DFT results

Q: What does r2SCAN+SOC give for Sc6Ir5 [Immm]?
A: The volume is 17.8 Å³/atom.

Task: estimate the HSE06 result for VAlF5 [Immm, #71].
Answer: volume 12.0 Å³/atom

Q: What does PBEsol give for LaY4Al5 [P4/mmm, #123]?
A: The volume is 23.4 Å³/atom.

Q: What does PET-OMat-S (machine-learned potential) give for AgPtAu2Al4 [P2_1, #4]?
A: The volume is 17.1 Å³/atom.

Q: What does r2SCAN give for L12 Fe3Ga [Pm-3m]?
A: The volume is 12.1 Å³/atom.
As measured, it has a volume of 12.67 Å³/atom (diffraction).

Q: What does BEEF-vdW give for Y3AuZn2AlGa2 [Amm2]?
A: The volume is 20.6 Å³/atom.

Q: What does r2SCAN give for BaSr3Pd2Au [R3m, #160]?
A: The volume is 31.2 Å³/atom.

Q: What does rev-vdW-DF2 give for Pb2CdI6 [P-31m, #162]?
A: The volume is 41.0 Å³/atom.